First-principles data

TaW3S8 [Pmm2] (at 2 GPa) was studied in r²SCAN+D3(BJ), where its cell length a equals 3.193 Å, its b lattice parameter equals 11.97 Å, its length of lattice vector c equals 5.535 Å, its ρ equals 7.764 g/cm^3, its ⟨dNN⟩ equals 2.406 Å and its smallest first-neighbour distance of sulfur equals 2.402 Å.

In2Si2O7 [C2/m, #12] (+2.4% uniaxial strain along [100]) was studied in PBEsol, where its cell length a equals 6.793 Å, its b lattice parameter equals 8.607 Å, its length of lattice vector c equals 4.694 Å, its ρ equals 4.940 g/cm^3, its ⟨dNN⟩ equals 1.726 Å and its smallest first-neighbour distance of silicon equals 1.627 Å. In the lab, In2Si2O7 (C2/m) shows a = 6.626, b = 8.604, c = 4.707 Å (single crystal, 300 K, single-crystal X-ray diffraction, on the paper's own axes). In the lab, unstrained In2Si2O7 (C2/m) shows a density of 5112 kg/m³, or 5.112 g/cm³.

Within PBE+D3(BJ), InTe [P-6m2, #187] (-0.75% biaxial strain in the (0001) plane) is found to have a cell length a of 4.277 Å, a length of lattice vector c of 17.40 Å, a ρ of 5.843 g/cm^3, a ⟨dNN⟩ of 2.810 Å, a smallest first-neighbour distance of tellurium of 2.843 Å and a distance from Te to its farthest first-shell neighbor of 2.846 Å. Experimentally, unstrained InTe (tetragonal, I4/mcm) has a density of 6.29 g/cm³.

HfZrCoP [P2_1/m, #11] (-1.5% uniaxial strain along [100]) was studied in PBE, where its cell length a equals 5.151 Å, its b lattice parameter equals 3.639 Å, its length of lattice vector c equals 7.392 Å, its ρ equals 9.145 g/cm^3, its ⟨dNN⟩ equals 2.484 Å and its smallest first-neighbour distance of zirconium equals 2.658 Å.